Simulation summary

| crystal | space group | lab value | functional | remark | result |
|---|---|---|---|---|---|
| Na<sub>2</sub>AuAs | #152 | - | r²SCAN | - | magnetic moment per atom 0.00 μB per atom |
| CuInSnSe4 | I-4 | - | r²SCAN | - | clamped-ion permittivity ε<sub>∞</sub> computed with the r2SCAN functional 9.02 |
| CrVCl<sub>2</sub>F<sub>4</sub> | #15 | - | r2SCAN+U | - | calculated min. direct gap 1.73 eV |
| EuPt<sub>5</sub>H<sub>4</sub> | #65 | - | r²SCAN | the magnetic order is undecided | maximum local magnetic moment 6.68 μB; spontaneous magnetization 0.64 T; unsigned degree of spin polarisation at E<sub>F</sub> 19 %; ferromagnetic stabilization energy relative to the lowest competing magnetic order 1 meV per magnetic atom |
| V6RuSi | Pm-3 | - | r²SCAN | - | volumetric mass density 6.91 g/cm^3; cohesive energy E<sub>c</sub> 5.27 eV/atom; density of states at the Fermi level 0.76 per eV per atom |
| Eu<sub>2</sub>O<sub>2</sub>Te | #139 | - | the free ion's multiplets | - | effective paramagnetic moment μ<sub>eff</sub> of the isolated f-electron ion at 300 K 3.1 μB |
| lanthanum sulfide chloride | #62 | LaSCl (orthorhombic, α-CeSI type, Pbca): density 4.16 g/cm³ (X-ray density, X-ray powder diffraction) | GGA-PBE | - | volumetric mass density 4.72 g/cm^3; cohesive energy E<sub>c</sub> 5.18 eV/atom |
| NH<sub>4</sub>N<sub>5</sub>S<sub>4</sub>O | #12 | - | r2SCAN+D4 | - | calculated min. direct gap 2.65 eV |
| Pt2SbTe2 | P63/mmc | - | a Pourbaix diagram (r2SCAN, with tabulated energies of ions and oxides) | - | atomic fraction lost to dissolution or gas evolution at pH 1 and 0.8 V (excluding O and H) 40 %; V(O-containing solid products)/V(parent) at pH 1, E = 0.8 V 0.3; Gibbs free energy relative to the stable Pourbaix phases at 0.8 V and pH 1 0.62 eV/atom |
| tetragonal platinum monosulfide | - | formation enthalpy -0.428 eV/atom (298 K) | HSE06+D3 | - | formation energy per atom -0.57 eV/atom |
| NiNbS<sub>2</sub> | #186 | - | GGA-PBEsol | - | magnetic moment per atom 0.00 μB per atom |
| Fr3NiCl5 | P21/m | - | r2SCAN+U | - | mean atomic volume 33.5 Å³/atom |